[DFT-r2SCAN] chromium diarsenide in C2/m: lowest Γ-point phonon frequency excluding acoustic modes (imaginary reported as negative) = 139.2 cm⁻¹
[GFN1-xTB (tight binding)] germanium in Pbam: volume = 25.1 Å^3/atom [expt.: Ge (Fd-3m): volume = 22.63 Å³/atom (298 K, diffraction)]
[DFT-PBEsol] LiLuSiCO6 in R3: conduction-band effective mass = 0.92 mₑ
[PET-OMAD-S (machine-learned potential)] Na2HgTe2 in I4/mmm (remark: without LO-TO splitting): ω_max(Γ) = 208 cm⁻¹
[PBEsol on HSE06 bands + spin-orbit coupling] ScGaAlN3 in I4mm, at 8 GPa: electron mobility averaged over all directions at room temperature = 298.0 cm² V⁻¹ s⁻¹, basal-plane electron mobility at room temperature = 446.1 cm² V⁻¹ s⁻¹, c-axis component of the electron mobility tensor at room temperature = 1.951 cm² V⁻¹ s⁻¹, hole mobility at room temperature averaged over x, y and z = 215.4 cm² V⁻¹ s⁻¹, hole mobility in the ab plane at room temperature = 271.8 cm² V⁻¹ s⁻¹, μh,c (300 K) = 102.7 cm² V⁻¹ s⁻¹
[HSE12s+SOC] La₄Pb₃GeO₄ in I4mm, keeping the La₄SnPb₃O₄ lattice: calculated band gap = 0.00 eV
[WC] In2Ga2BN5 in I-4m2: conduction-band effective mass = 0.12 mₑ
[SG4] Ga₆PNSb₄ in C222: electronic DOS in a window of about ±0.4 eV centered on the Fermi energy = 0.213 states/eV per atom
[DFT-PBEsol] MoPdGa in P-6m2: volume = 14.7 Å^3/atom
[AM05] elemental ruthenium in Pm-3n: electronic DOS in a window of about ±0.2 eV centered on the Fermi energy = 1.360 states/eV per atom
[DFT-r2SCAN] HfZr₂Al in P4/mmm: electronic DOS in a window of about ±0.2 eV centered on the Fermi energy = 0.754 states/eV per atom, orientationally averaged unscreened plasma frequency = 3.704 eV, in-plane Drude plasma frequency = 3.824 eV, Drude plasma energy ħω_p along the c axis = 3.450 eV, directionally averaged resistivity–mean free path product = 14.49 10⁻¹⁶ Ω m², in-plane ρλ product = 13.66 10⁻¹⁶ Ω m²
[MACE-MPA-0 (machine-learned potential)] B19 TiPt in Pmma, biaxial ε∥ = +2%, (001) plane: volume = 16.0 Å^3/atom [expt.: unstrained TiPt (Pm-3m): volume = 16.26 Å³/atom (diffraction)]
[DFT-PBEsol] RbAuICl in R3m: volume = 49.2 Å^3/atom
[PET-MAD-S 1.6 (machine-learned potential)] InGa₄AlNP₅ in Cm: polycrystalline longitudinal sound velocity = 6.018 km s⁻¹, transverse acoustic velocity vT in polycrystalline form = 3.460 km s⁻¹, Debye temperature derived from elastic moduli = 425.8 K
[HSE12] NbMo₂W in Ama2: volume = 16.2 Å^3/atom
[DFT (LDA)] Cd6SeS3Te2 in C2, +1.2% shear strain between [100] and [010]: calculated band gap = 0.31 eV
[PET-OMAD-S (machine-learned potential)] BaSnZnSb2 in Cmc21, at 1 GPa (remark: without LO-TO splitting): ω_max(Γ) = 153 cm⁻¹
[DFT-PBEsol] MnZnSi in I4/mmm: volume = 13.1 Å^3/atom
[HSE06+BSE] germanous oxide in P2₁3: 589 nm refractive index with excitonic contributions included = 2.777 [expt.: GeO (amorphous): refractive index = 1.78]
[MACE-MPA-0+D3(BJ) (machine-learned potential)] Rb2Cd2F4BrCl in I4mm, at 0.5 GPa: volume = 24.0 Å^3/atom
[DFT-PBEsol] BaTiAs2O8 in P-3m1: ε(0) = 28.4
[HSE06@PBE] tripotassium phosphide in P6₃/mmc: calculated min. direct gap = 0.999 eV
[SevenNet-0 (machine-learned potential)] Mo₂VN₃ in Amm2: volume = 9.9 Å^3/atom
[DFT-PBEsol] ZnPdCuSn in I-4m2: directionally averaged resistivity–mean free path product = 14.06 10⁻¹⁶ Ω m², in-plane ρλ product = 11.74 10⁻¹⁶ Ω m², ρλ figure of merit for c-axis transport = 23.29 10⁻¹⁶ Ω m², ν (Hill average) = 0.375, polycrystalline longitudinal sound velocity = 4.257 km s⁻¹, transverse acoustic velocity vT in polycrystalline form = 1.902 km s⁻¹
[DFT-r2SCAN] Cr₂FeAl in Pmmm, (001) biaxial strain, ε∥ = +2.4%, ε⊥ = 0: net spin moment = 0.40 μB per atom
[r2SCAN+rVV10] Sn2Ge2Se3Te in Pm, +1.5% uniaxial strain along [010]: largest Ge–ligand distance in the first coordination shell = 2.785 angstrom, average transverse strain = -0.619 %
[DFT-PBEsol] YAl₂CNO in R-3m: second-order elastic constant C33 = 269.1 GPa, second-order elastic constant C44 = 127.8 GPa, ν (Hill average) = 0.225, polycrystalline longitudinal sound velocity = 8.794 km s⁻¹, transverse acoustic velocity vT in polycrystalline form = 5.239 km s⁻¹, Debye temperature derived from elastic moduli = 751.3 K
[DFT-r2SCAN] YLuCo₂ in Pm: theoretical density = 8.230 g/cm^3, mean distance to the closest neighbouring atom = 2.515 angstrom, average bond length from Y to its 7 closest atoms = 2.926 angstrom, average bond length from Lu to its 7 closest atoms = 2.897 angstrom
[vdW-DF3-opt2] NbRe₃ in P4₂/mmc: electronic DOS in a window of about ±0.2 eV centered on the Fermi energy = 0.878 states/eV per atom
[GAM] YGa₂AlN₄ in I-4: calculated min. direct gap = 2.687 eV
[DFT-PBEsol] TiTa₂W₃N₆ in P3m1 (remark: without LO-TO splitting): ω_max(Γ) = 623 cm⁻¹
[TM] Li₂MgBr₂Cl₂ in Cmmm: E_f = -1.85 eV atom⁻¹